Simulation summary

MACE-MPA-0 (machine-learned potential) predicts that TiNb (Pm-3m) has a mixing enthalpy (reference states: Nb and Ti, both in space group Im-3m) of 33.07 meV per atom.
DFT (r2SCAN) gives Fe substituting for Co (site 2 of 2) in LiCo2O4 (P2/m) (25% Fe) an electronic density of states near the Fermi level (within about 0.4 eV) of 0.333 states/eV per atom, a spin polarization P close to the Fermi level of -56.52 %, a net spin magnetization integrated over the cell of 2.995 μB and a maximum local spin moment of 2.292 μB.
HSE06@PBE predicts that tungstyl chloride (Pmc21) has a calculated Eg^dir of 3.308 eV. When WO2Cl2 (Cc) is measured, the band gap is 2.8 eV (UV-vis diffuse reflectance).
DFT (PBE) gives the MgBe3O4 (11-20) surface (P3m1) (5.7 Å thick film) an electron affinity of 2.1 eV.
DFT (r2SCAN) predicts that anti-NiAs-type niobium(III) nitride has an electronic density of states near the Fermi level (within about 0.4 eV) of 0.178 states/eV per atom.
DFT (PBE) predicts that the HfWN2 (11-20) surface (P-6m2) (4.4 Å thick film) has an average nearest-neighbor distance of 2.103 Å, a height difference between the highest and lowest nuclei in the film of 2.983 Å and a shortest interatomic distance of 2.031 Å.
DFT (PBEsol) gives neutral interstitial oxygen in zirconium(III) nitride (P63/mmc) (supercell size: 36 atoms, chemical potential limit: Zr-rich) an E_f of -0.6 eV.
PBE+U gives the (100) surface of Mg3Zn2O5 (C2/m) (17.3 Å film) (remark: doubtful: it includes the strain energy of another functional's geometry) a specific surface energy of 2.6 J/m².
HSE06@PBE gives the corundum-type diindium trioxide (0001) surface (R-3c) (9.7 Å thick film) an ionization potential (IP) of 7.7 eV. Experiment gives In2O3 (Ia-3) an ionisation energy of 8.15 eV.
DFT (PBEsol) predicts that the CoNiSi2 (1 1 0) surface (Pmm2) (4.3 Å thick film) has an electronic density of states near the Fermi level (within about 0.2 eV) of 0.747 states/eV per atom and a maximum local spin moment of 0.000 μB.
DFT (r2SCAN) gives a tin substitutional on silicon in tetragonal tungsten silicide (I4/mmm) (biaxial ε∥ = +2% on (001), 10% Sn) an electronic density of states near the Fermi level (within about 0.4 eV) of 0.103 states/eV per atom.
rev-vdW-DF2 gives the SnSi2 (1 1 0) surface (Imma) (3.9-Å-thick slab passivated with hydrogen) (remark: doubtful: it includes the strain energy of another functional's geometry) a surface energy referenced to the bulk and molecular H2 of 0.256 J/m².
PET-OMAD-S (machine-learned potential) predicts that ordered ZnS0.8Se0.2 (Cm) has a shear modulus (VRH average) of 32.08 GPa, a Hill Young's modulus EH of 83.91 GPa, a Poisson's ratio (Voigt–Reuss–Hill average) of 0.308, a polycrystalline longitudinal sound velocity of 5.081 km/s, a transverse acoustic velocity vT in polycrystalline form of 2.677 km/s and a Debye temperature (elastic) of 329.3 K.
PET-MAD-S 1.6 (machine-learned potential) gives YSc2Al2N5 (Immm) (remark: doubtful: the cell and its end members may not have kept one structure) an E_mix (ref. YSc4N5 and YAl4N5, both Immm) of 105.4 meV per atom.
DFT (LDA) predicts that the (100) surface of ramsdellite MnO2 (Pnma) (9.0 Å film) (remark: not the ground state) has a maximum local spin moment of 2.346 μB.
rev-vdW-DF2 predicts that a nanosheet of FeC2N2Te2 (C2/m) (2 ML) (remark: doubtful) has an effective mass of electrons of 0.64 m₀.